1. zinc-blende cadmium(II) telluride (#216), temperature: 300: r²SCAN c-axis κ_lat at room temperature from first-principles Boltzmann transport (r²SCAN) 6.09 W m-1 K-1 [expt.: thermal conductivity = 7.5 W/(m K) (300 K)]